First-principles data

Calculations on hexagonal Mn$_5$Si$_3$ with rVV10 yield a unit-cell parameter a of 6.781 Å and a cell parameter along the c axis of 4.656 Å. In experiments on it, a = 6.91, c = 4.81 Å (D8_8).
Calculations on tetragonal CdP$_2$ with PBE+D3 (remark: of the electrons alone, at long wavelengths) yield a refr. index of 3.15 and a Δn of 0.0920. Experimentally, it has a refractive index of 3.281 (single crystal, at 632.8 nm, along c, 293 K).
Calculations on Magnéli phase V$_5$O$_9$ with LAK yield a ΔE$_f$ of -2.7 eV per atom. In the lab, it shows a formation enthalpy of -3380.4 kJ/mol, or -2.5025 eV/atom (298 K).
Calculations on CsCuZrS$_3$ (space group #63) with GGA-PBEsol yield an average volume per atom of 23 Å3/atom.
With BEEF-vdW, we obtain for OsTe2 (space group Pa-3) an average volume per atom of 23 Å3/atom. Measurements on it find a volume of 21.81 Å³/atom (diffraction).
Calculations on Ba4Ru3O10 (space group Cmce) with r2SCANh yield a polycrystalline shear modulus G of 51.2 GPa, an effective isotropic Young modulus Y of 133 GPa, an isotropic Poisson ratio ν of 0.301, a C11 of 192 GPa, a C12 of 78.1 GPa and a C13 of 69.7 GPa.
With PBE0, we obtain for Na$_2$IrO$_3$ (space group #12) a unit-cell parameter a of 5.450 Å, a b-axis lattice constant of 9.390 Å, a cell parameter along the c axis of 5.588 Å and a crystallographic angle β of 109.32 degrees. In experiments on it, a = 5.427, b = 9.395, c = 5.614 Å (monoclinic honeycomb, single crystal, x-ray diffraction, on the paper's own axes).
With PBE+D3, we obtain for vacancy-ordered double perovskite Cs$_2$TeBr$_6$ a ΔE$_f$ of -1.1 eV per atom.
With r2SCAN+D3, we obtain for CuHg(SeO$_3$)$_2$ (space group #14) a unit-cell parameter a of 7.547 Å, a b-axis lattice constant of 10.326 Å, a cell parameter along the c axis of 7.432 Å and a crystallographic angle β of 94.46 degrees.
With QSGW with the vertex, we obtain for Rb2In2(Te4O10)(TeO3)2 (space group P-1) (on the r2SCAN structure) a calculated min. direct gap of 5.87 eV.
Calculations on hexagonal La$_2$O$_2$S with revPBE+D3 yield a ΔE$_f$ of -3.2 eV per atom. Experiment gives La2O2S (P-3m1) a formation enthalpy of -1724 kJ/mol (powder, average of compiled experimental values).
Calculations on Ba6BiB3S12 (space group P21/c) with BEEF-vdW yield a unit-cell parameter a of 13.123 Å, a b-axis lattice constant of 21.372 Å, a cell parameter along the c axis of 8.598 Å and a crystallographic angle β of 102.04 degrees.
Calculations on LiInS2 (space group Pna21) (on the r2SCAN structure) with LC-ωPBE yield a calculated VBM–CBM gap of 8.3 eV. Experimentally, LiInS2 (Pna21) has a band gap of 3.72 eV (orthorhombic wurtzite-type (beta-NaFeO2 type), single crystal, 80 K, optical absorption edge).
With optB86b-vdW, we obtain for black orthorhombic CsPbI$_3$ a ΔE$_f$ of -1.0 eV per atom. As measured, CsPbI3 (Pnma) has a formation enthalpy of -538.9 kJ/mol (solution calorimetry in DMSO).
Calculations on MnPSe$_3$ (space group #148) (on the r2SCAN+rVV10 structure) with G₀W₀@r2SCAN+U yield a calculated VBM–CBM gap of 2.9 eV. Experiment gives MnPSe3 (R-3) a band gap of 2.5 eV.
Calculations on Cu with BEEF-vdW yield a C33 of 153 GPa, a C44 of 70.2 GPa and a C66 of 70.2 GPa. In the lab, Cu (Fm-3m) shows a C44 of 75.7 GPa (single crystal, 298 K) and a C66 of 75.2 GPa (single crystal).